First-principles data

PBE+U run on ZrSiO4 (space group C2) finished: volume per atom = 22.5 Å^3/atom; vs measured: ZrSiO4 (I41/amd): volume = 10.94 Å³/atom (diffraction)
PET-OMAD-S (machine-learned potential) run on Ge7Sn (space group P3m1), +3% biaxial strain in the (0001) plane finished: volume per atom = 25.3 Å^3/atom
DFT-LDA run on B32 LiAl finished: volume per atom = 15.3 Å^3/atom
GFN1-xTB (tight binding) run on trigonal GeSi3 (space group P3m1) finished: volume per atom = 22.6 Å^3/atom
rigid-ion Morse (force field) run on tetragonal SnSiO4 (space group I4_1md), uniaxial strain ∥ [001]: +1% finished: volume per atom = 10.2 Å^3/atom
r2SCAN+rVV10 run on monoclinic tantalum niobium phosphide TaNb3P4 (space group C2), uniaxial strain ∥ [100]: -1.5% finished: volume per atom = 15.8 Å^3/atom
PBE+D3(BJ) run on orthorhombic indium gallium aluminum antimonide InGa2Al2Sb5 (space group Imm2), at 2 gigapascals finished: volume per atom = 29.2 Å^3/atom
DFT-LDA run on orthorhombic Hg2SSe (space group Amm2) finished: volume per atom = 22.3 Å^3/atom
GGA-PBE run on cubic copper selenide Cu2Se (space group Pn-3m) finished: volume per atom = 23.8 Å^3/atom; vs measured: Cu2Se (F-43m): volume = 16.60 Å³/atom (diffraction)
PET-OMat-S (machine-learned potential) run on monoclinic Mn2SeTe (space group Cm) (remark: doubtful) finished: volume per atom = 28.9 Å^3/atom
GGA-PBE run on tetragonal Si2As2O (space group I4/mmm) finished: volume per atom = 22.1 Å^3/atom
SevenNet-l3i5 (machine-learned potential) run on tetragonal potassium cobalt fluoride KCoF3 (space group P4/mmm), uniaxial strain ∥ [100]: -1% finished: volume per atom = 13.6 Å^3/atom; vs measured: unstrained KCoF3 (Pm-3m): volume = 13.49 Å³/atom (diffraction)
GGA-PBE run on spinel CdCr2S4 (space group Fd-3m), spins ferromagnetic finished: volume per atom = 19.5 Å^3/atom; vs measured: CdCr2S4 (Fd-3m): volume = 19.05 Å³/atom (diffraction)
SevenNet-l3i5 (machine-learned potential) run on CdHgZnS3 (space group Imm2) finished: volume per atom = 24.4 Å^3/atom
MACE-MPA-0 (machine-learned potential) run on YRh2Si2 (space group I4/mmm) finished: volume per atom = 16.6 Å^3/atom
PET-MAD-S 1.6 (machine-learned potential) run on orthorhombic tantalum rhenium silicide TaReSi (space group Ima2), ε_biax = +0.5% in the (100) plane finished: volume per atom = 14.9 Å^3/atom
PET-MAD-S 1.6+D3(BJ) (machine-learned potential) run on SrF2 (space group Pnma) finished: volume per atom = 14.6 Å^3/atom; vs measured: SrF2 (Fm-3m): volume = 16.26 Å³/atom (diffraction)
r2SCAN meta-GGA run on tetragonal hafnium titanium vanadium nitride Hf2TiVN4 (space group P4mm), at 4 gigapascals finished: volume per atom = 10.4 Å^3/atom
GGA-PBEsol run on In3Al4P3As4 (space group R3m), -0.8% uniaxial strain along [0001] finished: volume per atom = 23.8 Å^3/atom
PET-MAD-S 1.6+D3(BJ) (machine-learned potential) run on monoclinic CO2 (space group C2) finished: volume per atom = 9.0 Å^3/atom; vs measured: CO2 (Pa-3): volume = 14.82 Å³/atom (150 K, diffraction)
GGA-PBE run on rutile MgF2 finished: volume per atom = 11.3 Å^3/atom; vs measured: volume = 10.73 Å³/atom (diffraction)
PET-OMAD-S+D3(BJ) (machine-learned potential) run on monoclinic SnSi5C6 (space group Cm) finished: volume per atom = 11.0 Å^3/atom
PET-MAD-S 1.6 (machine-learned potential) run on Ga2AlAs3 (space group P3m1), -1.2% biaxial strain in the (0001) plane finished: volume per atom = 22.4 Å^3/atom
PET-OMAD-S+D3(BJ) (machine-learned potential) run on CaMg2Sb2 (space group P-3m1), -0.5% uniaxial strain along [11-20] finished: volume per atom = 26.3 Å^3/atom; vs measured: unstrained CaMg2Sb2 (P-3m1): volume = 28.51 Å³/atom (diffraction)
GGA-PBE run on hexagonal intermetallic Li7Mg (space group P-6m2) finished: volume per atom = 20.1 Å^3/atom
PBE+D3(BJ) run on monoclinic WMoSe2Te2 (space group P2_1/m), uniaxial strain ∥ [100]: +0.75% finished: volume per atom = 22.6 Å^3/atom
GFN1-xTB (tight binding) run on SiGe (space group Cm) finished: volume per atom = 23.1 Å^3/atom
PET-OMat-S (machine-learned potential) run on hexagonal beryllium tantalum vanadium carbide Be2TaVC2 (space group P-6m2), ε_biax = -0.75% in the (10-10) plane finished: volume per atom = 8.6 Å^3/atom
r2SCAN meta-GGA run on monoclinic scandium gallium aluminum nitride Sc3GaAl2N6 (space group Cm) finished: volume per atom = 12.6 Å^3/atom
PET-OMat-S (machine-learned potential) run on tetragonal NaAgSc2Te2Se2 (space group P4/mmm) finished: volume per atom = 24.2 Å^3/atom
r2SCAN meta-GGA run on tetragonal lead cadmium telluride Pb3CdTe4 (space group P4/mmm) finished: volume per atom = 33.3 Å^3/atom
Tersoff (force field) run on Ge7Si9 (space group Pm), +1.2% biaxial strain in the (010) plane finished: volume per atom = 21.5 Å^3/atom